DFT results

We ran r2SCAN meta-GGA on Na<sub>3</sub>Eu(CO<sub>3</sub>)<sub>3</sub> (space group Ama2, #40) (remark: without LO-TO splitting) and found that its top optical phonon is 1555 cm-1.

We ran r2SCAN meta-GGA on CaO (space group P63/mmc) (remark: without LO-TO splitting) and found that its top optical phonon is 384 cm-1. Measurements on CaO (Fm-3m) find a highest zone-centre phonon of 311 cm⁻¹.

When Mg<sub>3</sub>Te<sub>2</sub>Se (space group Cc, #9) is calculated with r2SCAN+rVV10 (remark: without LO-TO splitting), the top optical phonon is 293 cm-1.

We ran r2SCAN meta-GGA on RbSc<sub>3</sub>F<sub>10</sub> (space group Pmma, #51) (remark: has imaginary modes; without LO-TO splitting) and found that its top optical phonon is 597 cm-1.

We ran r2SCAN+rVV10 on CrH<sub>2</sub>C<sub>4</sub>PO<sub>4</sub> (space group Cmce, #64) (remark: without LO-TO splitting) and found that its top optical phonon is 2472 cm-1.

We ran r2SCAN+U on β-CsCoO<sub>2</sub> (remark: has imaginary modes; without LO-TO splitting) and found that its top optical phonon is 801 cm-1.

We ran r2SCAN meta-GGA on Sr<sub>2</sub>InRuO<sub>6</sub> (space group P2<sub>1</sub>/c, #14) (remark: without LO-TO splitting) and found that its top optical phonon is 753 cm-1.

We ran r2SCAN meta-GGA on TlSr2NbO6 (space group P21/c) (remark: without LO-TO splitting) and found that its top optical phonon is 749 cm-1.

We ran r2SCAN+U on V<sub>3</sub>Mo(PO<sub>4</sub>)<sub>6</sub> (space group P1, #1) (remark: without LO-TO splitting) and found that its top optical phonon is 1194 cm-1.

When Ga4Se3S (space group P63mc) is calculated with r2SCAN+rVV10 (remark: without LO-TO splitting), the top optical phonon is 334 cm-1. Experiment gives Ga4Se3S (alloy, P-6m2) a highest zone-centre phonon of 324.9 cm⁻¹ (300 K, Raman scattering).

We ran r2SCAN meta-GGA on Cu<sub>3</sub>TaTeSe<sub>3</sub> (space group R3m, #160) (remark: without LO-TO splitting) and found that its top optical phonon is 278 cm-1.

We ran r2SCAN meta-GGA on BaCr<sub>2</sub>S<sub>4</sub> (space group Pmmn, #59) (remark: without LO-TO splitting) and found that its top optical phonon is 369 cm-1.

We ran r2SCAN+rVV10 on Pt<sub>2</sub>Se<sub>3</sub> (space group R-3m, #166) (remark: without LO-TO splitting) and found that its top optical phonon is 229 cm-1.

When Ca2MgRhO6 (space group C2/m) is calculated with r2SCAN meta-GGA (remark: has imaginary modes; without LO-TO splitting), the top optical phonon is 735 cm-1.

We ran r2SCAN meta-GGA on BaSr2O3 (space group Immm) (remark: without LO-TO splitting) and found that its top optical phonon is 352 cm-1.

We ran r2SCAN meta-GGA on Cs3B6H12Se4Br (space group P63mc) (remark: without LO-TO splitting) and found that its top optical phonon is 2547 cm-1.

We ran r2SCAN meta-GGA on Ca<sub>10</sub>V<sub>3</sub>O<sub>12</sub>(PO<sub>4</sub>)<sub>3</sub>F<sub>2</sub> (space group P-6, #174) (remark: without LO-TO splitting) and found that its top optical phonon is 1115 cm-1.

When SnGe<sub>2</sub>O<sub>6</sub> (space group C2/c, #15) is calculated with r2SCAN meta-GGA (remark: without LO-TO splitting), the top optical phonon is 983 cm-1.

We ran r2SCAN meta-GGA on Sr<sub>2</sub>Sb<sub>2</sub>O<sub>2</sub>S<sub>3</sub> (space group C2/m, #12) (remark: has imaginary modes; without LO-TO splitting) and found that its top optical phonon is 647 cm-1.

When SrTe2 (space group I4/mcm) is calculated with r2SCAN+rVV10 (remark: without LO-TO splitting), the top optical phonon is 183 cm-1.

When Ca<sub>2</sub>Al<sub>2</sub>SiO<sub>7</sub> (space group P2<sub>1</sub>, #4) is calculated with r2SCAN meta-GGA (remark: without LO-TO splitting), the top optical phonon is 1014 cm-1.

When Zn(BF<sub>4</sub>)<sub>2</sub> (space group C2/m, #12) is calculated with r2SCAN+rVV10 (remark: without LO-TO splitting), the top optical phonon is 1238 cm-1.

We ran r2SCAN meta-GGA on perovskite HgTiO<sub>3</sub> (space group R-3c, #167) (remark: has imaginary modes; without LO-TO splitting) and found that its top optical phonon is 759 cm-1.

When TeO<sub>2</sub> (space group Ima2, #46) is calculated with r2SCAN meta-GGA (remark: without LO-TO splitting), the top optical phonon is 796 cm-1. Measurements on TeO2 (P41212) find a highest zone-centre phonon of 786 cm⁻¹ (at 85 K, by Raman scattering, on a single crystal).